Computed values

BiSbZn (001) surface (space group P4_12_12, No. 92) by DFT-r2SCAN → ionization energy 4.34 eV
F3NO2Zn (10-10) surface (space group P6_3/m, No. 176) by r²SCAN+rVV10 → ionization energy 6.84 eV
CrNbO4 (space group C2/m), (110) surface by r²SCAN+U → ionization energy 6.32 eV
B2C14Ca (010) surface (space group Imm2, No. 44) by DFT-r2SCAN → ionization energy 1.88 eV
Ag2MgTe2 (01-11) surface (space group P-3m1, No. 164) by r²SCAN+rVV10 → ionization energy 5.01 eV
O6PtSn2 (110) surface (space group P4_2/mnm, No. 136) by DFT-r2SCAN → ionization energy 6.91 eV
Ba2O9Re2 (201) surface (space group P4/nmm, No. 129) by DFT-PBEsol → ionization energy 6.33 eV
Bi3ClS4 (100) surface (space group C2/m, No. 12) by DFT-r2SCAN → ionization energy 6.22 eV
ordered Cd0.5Zn0.5Br2 (100) surface (space group I4_1cd, No. 110) by r²SCAN+rVV10 → ionization energy 6.86 eV
BBe2GaO5 (100) surface (space group Imma, No. 74) by DFT-r2SCAN → ionization energy 6.97 eV
Ba2GaLaSe4Te (010) surface (space group Ima2, No. 46) by DFT-r2SCAN → ionization energy 4.57 eV
F6ThZn (10-14) surface (space group R-3m, No. 166) by DFT-r2SCAN → ionization energy 8.69 eV
cadmium selenide (100) surface (space group Pa-3, No. 205) by DFT-r2SCAN → ionization energy 5.94 eV; vs measured: CdSe (P63mc): ionisation energy 6.6 eV (photoemission threshold)
InGaTe5 (space group I-4), (100) surface by DFT-r2SCAN → ionization energy 5.69 eV
MoS2Se2W (0001) surface (space group P-3m1, No. 164) by r²SCAN+rVV10 → ionization energy 5.38 eV
B4GeSe4 (110) surface (space group I-4, No. 82) by r²SCAN+rVV10 → ionization energy 5.30 eV
Y2S3 (space group P-4m2), (001) surface by DFT-r2SCAN → ionization energy 6.39 eV
bismuth oxide (101) surface (space group P-42_1c, No. 114) by DFT-r2SCAN → ionization energy 5.00 eV
CsIn5Te8 (001) surface (space group P2, No. 3) by r²SCAN+rVV10 → ionization energy 3.19 eV
Cs6O7Sn2 (101) surface (space group P2_1/c, No. 14) by DFT-r2SCAN → ionization energy 3.72 eV
Cu6LuO22Ta7 (100) surface (space group C2, No. 5) by DFT-r2SCAN → ionization energy 5.51 eV
As2GeTe4 (001) surface (space group C2/m, No. 12) by r²SCAN+rVV10 → ionization energy 4.48 eV
PdO2 (space group Pbcn), (110) surface by r²SCAN+rVV10 → ionization energy 6.84 eV
CaNi2O4 (100) surface (space group Pbcm, No. 57) by DFT-r2SCAN → ionization energy 3.41 eV